Simulation summary

According to r2SCAN meta-GGA, Ba$_{2}$Pd$_{3}$PtTl$_{2}$In$_{2}$ (space group C2, #5) has a net magnetic moment μ of 0.00 μB/atom.

At the r2SCAN meta-GGA level, Mg2OTe (space group Pmmn) shows a calculated direct band gap of 2.75 eV.

According to r2SCANh, Cu4Mg8Al3SiSe16 (space group P1) has an E$_{form}$ of -1.05 eV per atom.

According to r2SCAN meta-GGA, BaCuInS$_{3}$ (space group Cmcm, #63) has a density of 5.14 g/cm³, a decomposition energy (negative if stable) of 46 meV atom⁻¹ and a cohesive energy of the solid of 4.06 eV per atom.

At the r2SCAN meta-GGA level, the (100) Au$_{4}$Ge$_{3}$P$_{5}$ surface (space group Pc, #7) shows a specific surface energy of 0.69 J/m2.

According to r2SCAN+rVV10, LiSnP (space group R3m, #160) has a bulk elastic modulus of 34 GPa.

According to r2SCAN meta-GGA, the (111) cubic In$_{2}$Ge$_{2}$O$_{7}$ surface (remark: may be polar) has a specific surface energy of 1.65 J/m2.

At the revTPSS level, V$_{4}$Si$_{4}$SbAs$_{3}$ (space group P4mm, #99) shows an average volume per atom of 14.6 A^3/atom.

At the HSE06 hybrid DFT level, alpha-NaFeO2-type KBiS$_{2}$ shows a calculated direct band gap of 2.46 eV and a calculated electronic band gap E$_{g}$ with SOC included of 1.55 eV. As measured, it has a band gap of 1.55 eV (powder, diffuse reflectance). As measured, KBiS2 (alloy, Fm-3m) has a band gap of 1.23 eV (diffuse reflectance).

According to r2SCAN meta-GGA, Ni$_{3}$Cu$_{2}$Al$_{5}$ (space group P4/mmm, #123) has a density of 5.98 g/cm³, a decomposition energy (negative if stable) of 16 meV atom⁻¹, a cohesive energy of the solid of 4.48 eV per atom and an electronic density of states at the Fermi level N(E$_{F}$) of 0.25 per eV per atom.

At the DFT (PBEsol) level, BiRh2Te3 (space group Pc) shows a shear modulus G of 56 GPa and a Young's modulus of 144 GPa.

According to r2SCAN+rVV10, the (001) surface of Lu2BiInS6 (space group C2/m) has a semilocal ionisation potential IP = E$_{vac}$ − E$_{V}$ of 6.70 eV and a χ (semilocal DFT) of 4.70 eV.

According to r2SCAN meta-GGA, BaTiW29Al4Ge2B32 (space group P2/m) has a net magnetic moment μ of 0.00 μB/atom.

According to r2SCAN meta-GGA, the (101) Ca$_{5}$Pt$_{3}$ surface (space group I4/mcm, #140) has a specific surface energy of 0.74 J/m2.

At the HSE06 hybrid DFT level, Ba5MgSc2W2O15 (space group R-3m) shows a calculated direct band gap of 4.19 eV, a density of 6.84 g/cm³ and a decomposition energy (negative if stable) of 1 meV atom⁻¹.

According to r2SCAN meta-GGA, Hf$_{3}$Ni$_{7}$ (space group P$\bar{1}$, #2) has a bulk elastic modulus of 189 GPa.